DFT results

Within r²SCAN+SOC, Y3PdIn5 (space group P-62m, #189) (-1.5% [1-100] uniaxial strain) is found to have a DOS within ~0.2 eV of EF of 0.283 states/eV per atom, an energy relative to the unstrained structure of 1.732 meV atom⁻¹ and a uniaxial stress σ (positive in tension) of -1.612 GPa.

MgTa2O6 (space group P42/mnm, #136) (-3% [110] uniaxial strain) was studied in hybrid DFT (HSE06), where its computed smallest direct gap equals 4.642 eV, its hole eff. mass (directional harmonic avg.) equals 1.754 m0, its energy relative to the unstrained structure equals 12.63 meV atom⁻¹ and its uniaxial stress σ (positive in tension) equals -12.08 GPa. Measurements on unstrained MgTa2O6 (P42/mnm) find a band gap of 4.28 eV (absorption edge in optical transmission).

Sn3Ge2SiN8 (space group R3m, #160) was studied in hybrid DFT (HSE06), where its a equals 6.035 Å, its c-axis lattice parameter equals 14.76 Å, its ρ equals 6.865 g/cm3, its avg. NN distance rNN equals 1.923 Å, its shortest Si–neighbor distance in the first coordination shell equals 1.781 Å and its maximum distance from Si to its first-shell neighbors equals 1.848 Å.

Within MACE-MPA-0 (machine-learned potential), Pb4HgS4Te (space group I4/m, #87) is found to have a modulus of rigidity (Hill average) of 12.86 GPa, an E_Hill of 30.15 GPa, a C11 of 23.73 GPa, a C12 of -3.63 GPa, a C13 of 5.74 GPa and a C33 of 123.9 GPa.

LiGaPb2O6 (space group P-31m) was studied in DFT (r2SCAN), where its a equals 5.387 Å, its c-axis lattice parameter equals 4.701 Å, its ρ equals 8.252 g/cm3 and its avg. NN distance rNN equals 2.054 Å.

Within OFR2, L12 Ni3Sn (space group Pm-3m, #221) (ε_biax = -1% in the (001) plane) (remark: doubtful: the average over energy may be far from the value at the Fermi level itself, and can even change the other way) is found to have a DOS within ~0.2 eV of EF of 0.670 states/eV per atom.

ZrTa2WC4 (space group C2/m, #12) was studied in SevenNet-l3i5 (machine-learned potential), where its incompressibility equals 269 GPa.

Within hybrid DFT (HSE06), Sc2YS (space group R-3m) is found to have a cell volume per atom of 24 A^3/atom.

Mn2Fe2PtNi3 (space group I4mm, #107) was studied in DFT (r2SCAN) (remark: doubtful: it relaxed to a cell whose proportions differ from the given one's by over 8%), where its DOS within ~0.2 eV of EF equals 0.621 states/eV per atom, its degree of spin polarisation around EF equals -56.82 %, its modulus of rigidity (Hill average) equals 71.49 GPa, its E_Hill equals 187.8 GPa, its C11 equals 222.4 GPa and its C12 equals 112.9 GPa.

Within DFT (r2SCAN), BaTiS4 (space group C2/c, #15) (ε_biax = +1% in the (100) plane) (remark: doubtful) is found to have a hole eff. mass (directional harmonic avg.) of 1.159 m0.

Cs2HfCl4Br2 (space group C2/m, #12) was studied in hybrid DFT (HSE06), where its formation enthalpy equals -2.1 eV atom⁻¹.

Within DFT (r2SCAN), CoPtNiSi3 (space group Pmm2, #25) (-1.2% [100] uniaxial strain) is found to have a DOS within ~0.2 eV of EF of 0.518 states/eV per atom, an energy relative to the unstrained structure of 0.277 meV atom⁻¹ and a uniaxial stress σ (positive in tension) of -0.550 GPa.